With r²SCAN0, we obtain for the cesium copper iodide CsCu2I3 in Cmcm a cell length a of 10.403 Å, a b-axis length of 13.402 Å and a c-axis length of 6.209 Å. In the lab, it shows a = 10.548, b = 13.172, c = 6.097 Å (diffraction, on the paper's own axes).
Calculations on uranium trisilicide in Pm-3m with MS2 yield a ΔEf of -0.16 eV atom⁻¹. Experiment gives USi3 (Pm-3m) a formation enthalpy of -132.2 kJ/mol (direct-reaction calorimetry).
Calculations on MgTe2O5 in Pbcn with r2SCAN yield a ΔEf of -1.60 eV atom⁻¹.
Calculations on cristobalite-type boron orthophosphate with HSE06 (remark: of the electrons alone, at long wavelengths) yield an optical refractive index of 1.57 and a Δn of 0.00447. When it is measured, the refractive index is 1.597 (high-cristobalite type, at 589 nm, mean index) and the size of the birefringence is 0.0056 (at 589 nm).
With r²SCANh, we obtain for GdVO4 in I41/amd a spin contribution to the Gd magnetic moment of 6.90 μB.
Calculations on CsLu7Se11 in Cmce with r²SCAN0 yield a computed minimum vertical gap between the valence and conduction bands of 3.41 eV.
With B3LYP, we obtain for dhcp La in P63/mmc a cell length a of 3.877 Å and a c-axis length of 12.492 Å. As measured, La (P63/mmc) has a = 3.762 Å (α, hexagonal, 293 K).
With MS2, we obtain for 2H-stannic sulfide a cell length a of 3.680 Å and a c-axis length of 6.493 Å. Experimentally, it has a = 3.643 Å (CdI2 type, single crystal).
Calculations on CdCl2-type nickelous chloride (geometry optimized at the r²SCAN-D4 level) with HSE06 (remark: on the structure from r²SCAN+D4) yield an electronic contribution to the dielectric constant of 3.56.
Calculations on B3 beryllium telluride with HSEsol yield a computed minimum vertical gap between the valence and conduction bands of 4.45 eV. When BeTe (F-43m) is measured, the smallest direct gap is 4.1 eV (298 K).
Calculations on rock-salt barium monosulfide in Fm-3m with LDA yield a computed bandgap energy of 1.91 eV. Experiment gives it a band gap of 3.8 eV (rock salt).
With r2SCAN, we obtain for iron monoaluminide in Pm-3m a polycrystalline shear modulus G of 56.2 GPa, a Young's modulus of a randomly oriented polycrystal of 144 GPa, a C11 of 112 GPa, a C12 of 98.8 GPa, a C13 of 85.3 GPa and a C33 of 270 GPa. Experiment gives it a Young's modulus of 260.4 GPa (ordered body centered cubic).
With CAM-B3LYP, we obtain for zinc-blende aluminium arsenide (using the r²SCAN-relaxed structure) a computed minimum vertical gap between the valence and conduction bands of 5.41 eV. Measurements on it find a smallest direct gap of 3.02 eV (300 K).
With r²SCAN+D4, we obtain for tephroite (dimanganese silicate) a longitudinal acoustic velocity (vL) of 6.93 km s⁻¹, a transverse sound velocity vt of 3.51 km s⁻¹ and a Debye temperature θD of 517 K. Measurements on it find a longitudinal speed of sound of 6.988 km/s (olivine, single crystal, 298 K, Hill average of single-crystal constants, resonance), a transverse speed of sound of 3.636 km/s (olivine, single crystal, 298 K, Hill average of single-crystal constants, resonance) and a Debye temperature of 533 K (single crystal, from elastic constants, mean sound speed from measured single-crystal elastic constants).
Calculations on lithium gallium diselenide in Pna21 (using the r²SCAN-relaxed structure) with PBEsol with ACBN0's U's yield a computed bandgap energy of 3.21 eV. Experiment gives it a band gap of 3.3 eV (powder, diffuse reflectance).
With PBEsol, we obtain for TmZn in Pm-3m a polycrystalline shear modulus G of 36.9 GPa, a Young's modulus of a randomly oriented polycrystal of 94.6 GPa, a ν_iso of 0.283, a C11 of 103 GPa, a C12 of 57.6 GPa and a C13 of 57.6 GPa. Experimentally, TmZn (Pm-3m) has a shear modulus of 38.1 GPa (single crystal, 300 K, Hill average of measured single-crystal elastic constants), a Young's modulus of 97 GPa (single crystal, 300 K, Hill average of measured single-crystal elastic constants), a Poisson's ratio of 0.27 (single crystal, 300 K, Hill average of measured single-crystal elastic constants), a C11 of 103.03 GPa (300 K) and a C12 of 55.2 GPa (at 300 K).